MACE-MPA-0 (machine-learned potential) gives a nanosheet of zirconium diselenide (+2.4% uniaxial strain along the shortest lattice vector) an energy relative to the unstrained cell of 4.336 meV/atom and a uniaxial stress, positive in tension of 1.336 N/m.

PET-OMAD-S (machine-learned potential) gives orthorhombic HfTiCSi in #31 (-2.4% equibiaxial strain in (001)) an energy relative to the unstrained cell of 20.99 meV/atom and a mean in-plane stress, positive in tension of -11.03 GPa.

MACE-MPA-0 (machine-learned potential) gives hexagonal Ba2Mn2Sb2O in #194 (+2% equibiaxial strain in (0001)) an energy relative to the unstrained cell of 5.797 meV/atom and a mean in-plane stress, positive in tension of 1.593 GPa.

DFT (PBEsol) gives tetragonal TaNbRu2 in #123 (+1.6% equibiaxial strain in (001)) a density of states within about 0.2 eV of the Fermi level of 0.928 states/eV per atom, a mean Fermi velocity of 3.576 10⁵ m/s and a mean in-plane stress, positive in tension of 5.257 GPa.

r²SCAN+D3(BJ) gives tetragonal KIn2CSb in #99 (+3% equibiaxial strain in (001)) a density of states within about 0.2 eV of the Fermi level of 0.328 states/eV per atom.

DFT-LDA predicts that Ti2VS4Se2 in P3m1 (-2% biaxial strain in the (0001) plane) has a net magnetic moment of 0.0 μB/atom.

r2SCAN meta-GGA gives Ca5ZnO6 in P2/m a theoretical smallest direct gap of 3.970 eV.

DFT (PBEsol) predicts that PdPtTe2 in P-3m1 (+1.2% uniaxial strain along [1-100]) has a volume of 21 Å³/atom.

DFT (PBE) gives Sr2TiRuO6 in P4/mmm (at 2 GPa) (remark: doubtful) a net magnetic moment of 0.1 μB/atom.

Experiment gives CrN (Fm-3m) a volume of 8.92 Å³/atom (diffraction). MACE-MPA-0 (machine-learned potential) predicts that CrN in I4/mmm has a volume of 9 Å³/atom.

PET-MAD-S 1.6 (machine-learned potential) gives orthorhombic CoNi3Si8 in #47 (+2% equibiaxial strain in (001)) a volume of 13 Å³/atom.

DFT (PBEsol) gives rhombohedral Pb3HgTe4 in #160 a formation energy of -0.1 eV/atom.

DFT (PBE) predicts that In3Al4P5As2 in Cm has a lattice constant a of 13.51 Å, a lattice constant b of 4.060 Å, a lattice constant c of 12.20 Å, a density of 3.777 g/cm³, a mean distance to the nearest neighbour of 2.446 Å and a β of the conventional cell of 95.75 °.

Experimentally, GaAl2N3 (alloy, P63mc) has a band gap of 4.87 eV (film, optical transmittance and reflectance). PBE0@PBE gives trigonal GaAl2N3 in #156 (+3% biaxial strain parallel to (0001), zero out-of-plane strain) a theoretical band gap of 4.4 eV.

DFT (PBEsol) predicts that trigonal InGaAl2O6 in #164 has a mean electron effective mass of 0.28 m_e.

rVV10 predicts that trigonal As3Ga3N4Sb2 in #156 (lattice parameters set to In3Ga3N4Sb2 values) has a mean distance to the nearest neighbour of 2.200 Å and a mean distance from the As site to its first shell of neighbours of 2.794 Å.

DFT (PBEsol) predicts that orthorhombic Co2Ni3Si10 in #71 (-1% equibiaxial strain in (001)) has a longest distance from Ni to its first shell of neighbours of 2.357 Å and a strain normal to the (001) plane of 0.712 %.

DFT (PBE) predicts that orthorhombic Cu6B2C3O3 in #25 has a formation energy of 0.2 eV/atom.

DFT-LDA predicts that monoclinic MoIrSe4 in #10 (remark: doubtful: it includes the strain energy of another functional's geometry) has a formation energy of -0.1 eV/atom.

In experiments on unstrained NbC (Fm-3m), the shear modulus is 182 GPa and the Young's modulus is 580 GPa. In experiments on unstrained NbC (rock salt, Fm-3m), the C11 is 620 GPa (single crystal) and the C12 is 200 GPa (single crystal). DFT (PBEsol) predicts that cubic niobium monocarbide in #225 (lattice parameters set to HfC values) has a density of states within about 0.2 eV of the Fermi level of 0.407 states/eV per atom, a mean Fermi velocity of 7.493 10⁵ m/s, a shear modulus (Hill average) of 161.2 GPa, a Young's modulus (Hill average) of 381.5 GPa, an elastic constant C11 of 438.1 GPa and an elastic constant C12 of 82.52 GPa.

In the lab, SnO (P4/nmm) shows a volume of 18.13 Å³/atom (296 K, diffraction). PBE+D3(BJ) gives alpha-SnO in P4/nmm a volume of 18 Å³/atom.

r2SCAN meta-GGA predicts that rhombohedral Ge7SeTe6 in #146 (-3.6% equibiaxial strain in (0001)) has an energy relative to the unstrained cell of 19.11 meV/atom and a mean in-plane stress, positive in tension of -2.867 GPa.

MACE-MPA-0 (machine-learned potential) predicts that α-quartz silicon dioxide has an energy relative to the P6222 structure of -3.31 meV/atom.

r2SCAN meta-GGA predicts that monoclinic Mo7CrN8 in #8 has a density of states within about 0.4 eV of the Fermi level of 0.401 states/eV per atom.

MACE-MPA-0 (machine-learned potential) gives rhombohedral La2LuInO6 in #146 (remark: without LO-TO splitting) a highest zone-center phonon frequency of 541 cm-1.

PBE+D3(BJ) gives trigonal Mo2Se3Te in #156 (-2.4% equibiaxial strain in (0001)) (remark: doubtful) a mean electronic relative permittivity of 15.87 and a long-wavelength refractive index (mean over directions) of 3.984.

GFN1-xTB (tight binding) gives 3C-germanium carbide a theoretical band gap of 3.0 eV.

PBEsol0 gives AgCuSe in Cmcm (+3.6% shear strain between [001] and [100]) a theoretical band gap of 1.3 eV.

DFT (PBEsol) predicts that BaCrSb2 in I4/mmm (+0.8% uniaxial strain along [001]) has a volume of 29 Å³/atom.

In the lab, SiC (P63mc) shows a volume of 10.34 Å³/atom (diffraction). PBE+D3 predicts that 2H-silicon carbide in #186 has a volume of 10 Å³/atom.

r2SCAN meta-GGA gives monoclinic CoCrV2O8 in #12 a net magnetic moment of 0.1 μB/atom.

r2SCAN meta-GGA gives tetragonal CdGeSe2 in #99 (lattice parameters set to CdSnSe2 values) a density of states within about 0.2 eV of the Fermi level of 0.170 states/eV per atom and a mean Fermi velocity of 4.250 10⁵ m/s.